Computed values

According to WC, the (001) surface of ScPtGe (space group Pnma) (7.4 Å film) (remark: doubtful: it includes the strain energy of another functional's geometry) has a surface energy of 1.85 J/m2. According to r2SCAN, Cr substituting for Fe in Sc2Fe3Ir (space group P63/mmc) (1 in 18) (remark: doubtful) has a lattice constant a of 4.976 Å, a lattice constant c of 8.429 Å, a mean distance from the doped site to its 12 nearest neighbours of 2.764 Å and a change in volume per atom of 0.820 %. According to r2SCAN, neutral Cu in an interstitial position in FrLiPo (space group No. 129) (24 atoms per supercell) (remark: doubtful) has a largest spin moment on one atom of 0.468 μB. According to optB88-vdW, Sn substituting for Pb in PbCd2Te3 (space group Pmn21) (1 in 4) has a theoretical widest gap near the Fermi level of 1.255 eV and a theoretical gap between filled and empty levels of 1.255 eV. According to PBEsol, the (11-20) surface of Zr3NbN4 (space group R-3m) (6.4 Å film) has a density of states within about 0.2 eV of the Fermi level of 0.488 states/eV per atom. According to PBEsol, La₂Au₄CuGa₃ (space group No. 115) has a bulk modulus of 107 GPa. At the r2SCAN level, CoPt (space group No. 11) shows a theoretical band gap of 0.00 eV. Experimentally, CoPt (phase not stated) has a band gap of 0 eV (metallic, no gap). At the SevenNet-l3i5 (machine-learned potential) level, a neutral W vacancy in NbVW (space group Imma) (36-atom cell, from the pure elements) shows a defect formation energy of 2.54 eV. According to DD-RSH-CAM, KCuHfS3 (space group Cmcm) has a theoretical widest gap near the Fermi level of 2.104 eV and a theoretical gap between filled and empty levels of 2.104 eV. In the lab, it shows an optical gap of 1.7 eV (roughly, at an unstated temperature, by diffuse reflectance, on a powder). At the HSE12s+SOC level, a substitutional In impurity at the Ga site in RuGa₂ (space group No. 70) (sublattice concentration 1/32) shows a theoretical widest gap near the Fermi level of 0.451 eV and a theoretical gap between filled and empty levels of 0.451 eV. When undoped RuGa2 (Fddd) is measured, the band gap is 0.42 eV. At the PBEsol level, Zr₄Ta₂NbVGe₄ (space group No. 12) shows a volume of 17.7 Å³/atom. According to HISS, the (010) surface of InGaS2 (space group P21/m) (7.3 Å film) has a theoretical band gap of 2.55 eV.